Calculated properties

Compound; Symmetry; System; experimental value; Method; Result
RbCuO; Cmcm; -; RbCuO (I4/m): volume = 22.12 Å³/atom (diffraction); r2SCAN+U; volume per atom 23.4 Å³ per atom
Cs6Si43H6; R32; wavelength: 193; -; HSE06 with independent particles, at long wavelengths; "n(0) (HSE06, IPA) 3.36; long-wavelength birefringence in the independent-particle approximation with HSE06 bands 0.052"
GaV4S8; F-43m; -; -; r²SCAN; "spin polarization ratio at the Fermi energy (absolute value) 100 %; lowest energy among non-FM spin configurations, referenced to FM 13 meV per magnetic atom"
Mg4NiO5; I4/mmm; -; -; r2SCAN+U; net spin moment 0.00 Bohr magnetons per atom
InGaTe3Se2; Cm; temperature: 300, bands: hse06, carriers: electrons, doping: 19; -; AMSET without the carriers' screening of phonons (r2SCAN's bands fitted to HSE06's, with spin-orbit coupling); Seebeck coefficient calculated with AMSET at 300 K and an electron concentration of 10¹⁹ cm⁻³ -233 μV/K
LaIrB; P2_1/c; -; -; r²SCAN; "phonon-limited resistivity at 300 K along the most conductive direction (r2SCAN) 50.50 micro-ohm cm; maximum-to-minimum directional resistivity ratio from the r²SCAN functional 2.69; ρph(77 K) from Ziman's formula with r2SCAN 12.10 micro-ohm cm; temperature coefficient of resistivity (TCR) due to electron-phonon scattering at 300 K 0.390 % per K; Drude relaxation time at 300 K (r2SCAN) 16.8 fs; ħω_p (r²SCAN) 2.01 eV"
Fe2Co; P-3m1; -; Fe2Co (phase not stated): saturation magnetisation = 2.43 T (298 K, saturation induction, approximate composition); r²SCAN; "maximum atomic magnetic moment μ_max 3.02 Bohr magnetons; saturation magnetization 2.48 T; spin polarization ratio at the Fermi energy (absolute value) 2 %; lowest energy among non-FM spin configurations, referenced to FM 157 meV per magnetic atom"
MnCu3; Pm-3m; -; -; PBEsol; "maximum current spin polarization in any direction (electron–phonon scattering only) 0.00 %; magnitude of the average transport spin polarization (electron–phonon scattering only) 0.00 %; phonon contribution to the resistivity at T = 300 K along the best-conducting axis 13.30 micro-ohm cm"
MoB2S4; R3m; temperature: 400, grain: 100; -; r2SCAN+rVV10; κL along c at 400 K (r2SCAN-BTE) 2.20 W/mK
LaRhPdSn2; P2_1/m; -; -; r²SCAN; "frequency of the highest optical mode at q = 0 neglecting LO–TO splitting 218 cm-1; wavenumber of the softest optical phonon 43 cm-1; in-phase vibration frequency of La and its periodic replicas 85 cm-1"
YBeTaO5; C2/c; -; -; r2SCANh; computed electronic band gap 5.18 eV
Hg2As3P; C2; -; -; strained cells' stresses (r2SCAN); longitudinal elastic constant supplied to AMSET 57 GPa